DFT results

hexagonal Bi2Ge2Te5 (P-3m1)
functional: r2SCAN+D4
heat of formation: -0.15 eV per atom
experimental value: formation enthalpy -210 kJ/mol, or -0.2418 eV/atom (powder, 298 K, EMF of concentration cells)

GaNi2Zn (Fm-3m), no spin
functional: r2SCAN
heat of formation: -0.33 eV per atom

GeO7STe (P3)
functional: r2SCAN+rVV10
heat of formation: -1.40 eV per atom

CoFe4Pd2Rh (I4/mmm)
functional: r2SCAN
heat of formation: -0.08 eV per atom

Cl4CrLi2 (C2/m)
functional: r2SCAN+rVV10
heat of formation: -1.83 eV per atom

Tl2Cd2ICl5 (Imm2)
functional: r2SCAN+rVV10
heat of formation: -1.22 eV per atom

LiSrCa (I4mm)
functional: r2SCAN
heat of formation: 0.02 eV per atom

AgCl6Cs2La (Fm-3m)
functional: r2SCAN
heat of formation: -2.17 eV per atom

Ni2P4Sr (Fddd)
functional: PBE
heat of formation: -0.67 eV per atom

CaLaMgO6Ta (Pc)
functional: r2SCAN
heat of formation: -3.40 eV per atom

HgIr2O4 (Fd-3m)
functional: r2SCAN
heat of formation: -0.55 eV per atom

iron(III) bromide (FeBr3) (R-3c)
functional: r2SCAN+U+rVV10
heat of formation: -0.57 eV per atom
experimental value: FeBr3 (R-3): formation enthalpy -268.2 kJ/mol (298 K)

lead(II) bromide (PbBr2) (P4_2/mnm)
functional: r2SCAN+rVV10
heat of formation: -1.00 eV per atom
experimental value: PbBr2 (orthorhombic, Pnma): formation enthalpy -278.7 kJ/mol (298 K)

AlCl4Sb2Te2 (P-1)
functional: r2SCAN+rVV10
heat of formation: -1.04 eV per atom

double perovskite Ba2GdO6Sb
functional: PBE
heat of formation: -2.62 eV per atom

defect chalcopyrite cadmium indium telluride (I-4)
functional: PBE
heat of formation: -0.38 eV per atom

antiperovskite manganese copper nitride
functional: PBE
heat of formation: -0.14 eV per atom

Be2HfNi3 (P6/mmm)
functional: r2SCAN
heat of formation: -0.46 eV per atom

B3N8P3 (P-6)
functional: PBE
heat of formation: -0.51 eV per atom

Ba2CrO6Os (P-6m2)
functional: r2SCAN+U
heat of formation: -2.43 eV per atom

Cd(OH)2 (Cmc21)
functional: r2SCAN+rVV10
heat of formation: -1.17 eV per atom
experimental value: Cd(OH)2 (phase not stated): formation enthalpy -133.26 kcal/mol (298 K, active form)

K2SiP2 (Ibam)
functional: HSEsol
heat of formation: -0.55 eV per atom

Fe2Pt (I4/mmm)
functional: r2SCAN
heat of formation: -0.20 eV per atom

GaO5RuSr (C2/c)
functional: r2SCAN
heat of formation: -2.00 eV per atom